First-principles data

r2SCAN predicts that Fe₁₆CoPt₁₁Ni₄ [Cm] has a density of electronic states g(E) within roughly 0.4 eV on either side of the Fermi level of 0.636 states/eV per atom, a spin polarisation near the Fermi level of -57.36 % and a maximum site-projected spin moment of 3.270 μ_B.
PBEsol predicts that a Fe-for-Ru substitution (Fe_Ru) (site 4 of 4) in Ru₇Ir₃ [P-6m2] (14.3% Fe) has a density of electronic states g(E) within roughly 0.4 eV on either side of the Fermi level of 0.952 states/eV per atom, a spin polarisation near the Fermi level of 4.63 %, a M_tot per cell of 1.366 μ_B and a maximum site-projected spin moment of 1.585 μ_B.
r²SCAN+SOC gives a Ge-for-Si substitution (Ge_Si) in Zr₅Si₃N [P6₃/mcm] (1 in 12) a density of electronic states g(E) within roughly 0.4 eV on either side of the Fermi level of 0.412 states/eV per atom.
MS-B86bl gives a neutral Y-on-Mg antisite (Y_Mg) in Mg₂YPd₄Zn [R-3m] (32-atom cell) a density of electronic states g(E) within roughly 0.4 eV on either side of the Fermi level of 0.421 states/eV per atom.
LDA gives RbO₈ [P4/mmm] a density of electronic states g(E) within roughly 0.4 eV on either side of the Fermi level of 0.401 states/eV per atom.
PBEsol gives BaSr₃Pt₈Ge₂Sb₆ [Fmm2] a density of electronic states g(E) within roughly 0.4 eV on either side of the Fermi level of 0.480 states/eV per atom.
LDA gives NpSi₂ (neptunium disilicide) [C2/c] a density of electronic states g(E) within roughly 0.4 eV on either side of the Fermi level of 1.923 states/eV per atom and a maximum site-projected spin moment of 3.249 μ_B.
r2SCAN gives a neutral Pd-on-Ag antisite (Pd_Ag) (next to 3 Ag, 8 Au and 1 Pd) in PdAu₇Ag₄ [P-1] (24-atom cell) a density of electronic states g(E) within roughly 0.4 eV on either side of the Fermi level of 0.282 states/eV per atom.
rVV10 gives a P-for-S substitution (P_S) (site 2 of 4) in ZrMo₃S₈ [Imm2] (1 in 16) a density of electronic states g(E) within roughly 0.4 eV on either side of the Fermi level of 0.374 states/eV per atom.
MS-B86bl predicts that a Cd-for-Ga substitution (Cd_Ga) in Ba₅Ga₂Al₃Sn [P-6m2] (25% Cd) has a density of electronic states g(E) within roughly 0.4 eV on either side of the Fermi level of 0.402 states/eV per atom.
vdW-DF-C09 gives TiNi₄Cu [F-43m] a density of electronic states g(E) within roughly 0.4 eV on either side of the Fermi level of 0.746 states/eV per atom.
TM gives an Ir-for-Rh substitution (Ir_Rh) (8-fold site) in Rh₃NiZn₄ [P4/mmm] (1 in 12) (remark: doubtful) a density of electronic states g(E) within roughly 0.4 eV on either side of the Fermi level of 0.611 states/eV per atom.
HSE06 gives a Tl-for-In substitution (Tl_In) in Ba₂Mg₄InGa₃ [P-4m2] (1 in 4) a density of electronic states g(E) within roughly 0.4 eV on either side of the Fermi level of 0.526 states/eV per atom.
HSE06 predicts that a Ni-for-Pd substitution (Ni_Pd) (10-fold site) in CaPd₁₂ [P6/mmm] (1 in 36) has a density of electronic states g(E) within roughly 0.4 eV on either side of the Fermi level of 0.588 states/eV per atom, a spin polarisation near the Fermi level of -44.93 % and a maximum site-projected spin moment of 1.529 μ_B.
SCAN+rVV10 predicts that Hf4ZrSe6Te4 [P3m1] has a density of electronic states g(E) within roughly 0.4 eV on either side of the Fermi level of 0.188 states/eV per atom.
r2SCAN predicts that a neutral Si-site vacancy (V_Si) in NiSiP₂ [P-4m2] (32-atom cell) has a density of electronic states g(E) within roughly 0.4 eV on either side of the Fermi level of 0.418 states/eV per atom.
HSE06 predicts that NbMo₃Co₄Si₄ [Pm] has a density of electronic states g(E) within roughly 0.4 eV on either side of the Fermi level of 0.364 states/eV per atom and an energy relative to the composition-weighted average of NbCoSi and MoCoSi in their Pnma forms of -7.784 meV/atom.
PBEsol gives Ag2SnSb [P21/m] a density of electronic states g(E) within roughly 0.4 eV on either side of the Fermi level of 0.365 states/eV per atom.
HSE06 predicts that Nb₂Si₃C₅ [P3m1] has a density of electronic states g(E) within roughly 0.4 eV on either side of the Fermi level of 0.258 states/eV per atom.
PBEsol predicts that a neutral Cu-site vacancy (V_Cu) (site 5 of 6) in Mg₃Cu₈Zn [Cm] (36-atom cell) has a density of electronic states g(E) within roughly 0.4 eV on either side of the Fermi level of 0.362 states/eV per atom.
rVV10 predicts that a B-for-N substitution (B_N) (next to 6 W) in W₂MoN₃ [P-6m2] (1 in 12) has a density of electronic states g(E) within roughly 0.4 eV on either side of the Fermi level of 0.483 states/eV per atom.
PBEsol gives L12 Fe₃Ga a density of electronic states g(E) within roughly 0.4 eV on either side of the Fermi level of 0.699 states/eV per atom, a spin polarisation near the Fermi level of -14.52 % and a maximum site-projected spin moment of 2.307 μ_B. When Fe3Ga (Fm-3m) is measured, the ordered moment is 1.7 μB (for Fe).
HSE06 predicts that a Ni-for-Al substitution (Ni_Al) in Ta₂AlC MAX phase [P6₃/mmc] (1 in 8) has a density of electronic states g(E) within roughly 0.4 eV on either side of the Fermi level of 0.310 states/eV per atom.
r²SCAN+rVV10 predicts that a neutral Zn-site vacancy (V_Zn) in BaNi₃Zn₂ [P6/mmm] (36-atom cell) has a density of electronic states g(E) within roughly 0.4 eV on either side of the Fermi level of 0.504 states/eV per atom.
LDA gives CaCo₆As₄ [P-6m2] a density of electronic states g(E) within roughly 0.4 eV on either side of the Fermi level of 0.719 states/eV per atom.
HSE06 gives Zr₃Ti₃Ge₂Si [P31m] a density of electronic states g(E) within roughly 0.4 eV on either side of the Fermi level of 0.464 states/eV per atom.
r²SCAN+rVV10 predicts that an Au-for-Pt substitution (Au_Pt) in TiIrPt₂ [P4/mmm] (1 in 16) has a density of electronic states g(E) within roughly 0.4 eV on either side of the Fermi level of 0.476 states/eV per atom.
PBEsol gives an Y-for-Ti substitution (Y_Ti) (12-fold site) in Ti₅Se₄ [I4/m] (1 in 15) a density of electronic states g(E) within roughly 0.4 eV on either side of the Fermi level of 0.797 states/eV per atom.
HSEsol gives a neutral Nb-site vacancy (V_Nb) (next to 2 Ge, 2 Nb, 6 Si and 2 Ti) in Ti₄Nb₄Si₅Ge₃ [Pm] (32-atom cell) a density of electronic states g(E) within roughly 0.4 eV on either side of the Fermi level of 0.431 states/eV per atom.
r2SCAN gives Ga2GeO [Fdd2] a density of electronic states g(E) within roughly 0.4 eV on either side of the Fermi level of 0.100 states/eV per atom.
SCAN+rVV10 gives TiS [P-6m2] a density of electronic states g(E) within roughly 0.4 eV on either side of the Fermi level of 0.266 states/eV per atom.
PBEsol predicts that a Fe-for-Ni substitution (Fe_Ni) in Zr₂NiGe₂ [C2/m] (1 in 6) has a density of electronic states g(E) within roughly 0.4 eV on either side of the Fermi level of 0.559 states/eV per atom.